DFT results

| formula | symmetry | case | functional | remark | magnetic moment per atom [μB/atom] | measured |
|---|---|---|---|---|---|---|
| monoclinic copper metavanadate | C2/m | - | BLYP | - | 0.11 | - |
| orthorhombic strontium iron oxide Sr3Fe2O5 | Immm | biaxial ε_∥ = +0.5%, (001) plane | HSEsol | doubtful | 0.80 | - |
| monoclinic manganese tin sulfide MnSnS2 | C2/m | - | TPSS | - | 0.00 | - |
| V5NiO9F3 | Cm | - | r2SCAN | - | 0.44 | - |
| monoclinic manganese pyrophosphate | P21/c | biaxial ε_∥ = +0.8%, (001) plane | LDA | not the ground state | 0.91 | - |
| orthorhombic hafnium titanium tantalum oxide HfTi2TaO8 | Pmmm | - | revTPSS | - | 0.06 | - |
| orthorhombic molybdenum titanium vanadium oxide MoTi2VO8 | Cmm2 | - | PBEsol | - | 0.24 | - |
| tetragonal barium manganese antimonide BaMnSb2 | I4/mmm | - | RPBE | - | 0.00 | - |
| MnBi2Se2Te2 | R3m | - | LDA | - | 0.71 | - |
| rhombohedral nickel oxide | R-3m | +2.4% [0001] uniaxial strain | PBEsol | - | 0.00 | - |
| hexagonal barium cadmium manganese oxide BaCdMn2O6 | P-6m2 | - | r2SCAN | - | 0.60 | - |
| MnAs | P63/mmc | started as P63/mmc | PBEsol | - | 1.24 | saturation moment per atom = 1.7 μB (hexagonal NiAs-type, single crystal, 0 K, magnetization) |